Calculated properties

Task: estimate the r²SCAN result for WZ gallium monoarsenide (remark: without LO-TO splitting).
Answer: highest phonon wavenumber at q = 0 (without LO–TO splitting) 271 cm-1
Experiment gives GaAs (P63mc) a highest zone-centre phonon of 267 cm⁻¹ (nanostructure, Raman scattering at room temperature).

Task: estimate the MACE-MPA-0 (machine-learned potential) result for aluminium antimonide (P4/mmm) (remark: without LO-TO splitting).
Answer: highest phonon wavenumber at q = 0 (without LO–TO splitting) 141 cm-1
As measured, AlSb (F-43m) has a highest zone-centre phonon of 319 cm⁻¹ (infrared reststrahlen reflectivity).

Q: What does PET-OMat-S (machine-learned potential) give for half-Heusler yttrium platinum antimonide (under biaxial strain of +2% in the (001) plane, other dimensions fixed) (remark: without LO-TO splitting)?
A: The highest phonon wavenumber at q = 0 (without LO–TO splitting) is 167 cm-1.

Q: What does r2SCAN+rVV10 give for Be2RuPt (P4/mmm) (under an applied pressure of 8 GPa) (remark: without LO-TO splitting)?
A: The highest phonon wavenumber at q = 0 (without LO–TO splitting) is 529 cm-1.

Task: estimate the SevenNet-0 (machine-learned potential) result for InAgO (P4/mmm) (remark: doubtful: it relaxed to a cell whose proportions differ from the given one's by over 8%; without LO-TO splitting).
Answer: highest phonon wavenumber at q = 0 (without LO–TO splitting) 242 cm-1

Q: What does PET-OMat-S (machine-learned potential) give for YbAl2Sb2 (P-3m1) (remark: without LO-TO splitting)?
A: The highest phonon wavenumber at q = 0 (without LO–TO splitting) is 228 cm-1.

Task: estimate the GGA-PBE result for TiRe (Cmmm) (remark: without LO-TO splitting).
Answer: highest phonon wavenumber at q = 0 (without LO–TO splitting) 265 cm-1

Q: What does rigid-ion Morse (force field) give for SnGeSi2O8 (Cmm2) (remark: without LO-TO splitting)?
A: The highest phonon wavenumber at q = 0 (without LO–TO splitting) is 985 cm-1.

Q: What does GGA-PBEsol give for LaYAl2O6 (P4/mmm) (+1.6% uniaxial strain along [001]) (remark: without LO-TO splitting)?
A: The highest phonon wavenumber at q = 0 (without LO–TO splitting) is 793 cm-1.

Q: What does GGA-PBEsol give for PtNi2 (I4/mmm) (remark: without LO-TO splitting)?
A: The highest phonon wavenumber at q = 0 (without LO–TO splitting) is 264 cm-1.

Q: What does AM05 give for an atomically thin sheet of magnesium diiodide (remark: without LO-TO splitting)?
A: The highest phonon wavenumber at q = 0 (without LO–TO splitting) is 296 cm-1.

Q: What does GFN1-xTB (tight binding) give for SiGe7 (P3m1) (uniaxial strain ε = -3% along [0001]) (remark: without LO-TO splitting)?
A: The highest phonon wavenumber at q = 0 (without LO–TO splitting) is 331 cm-1.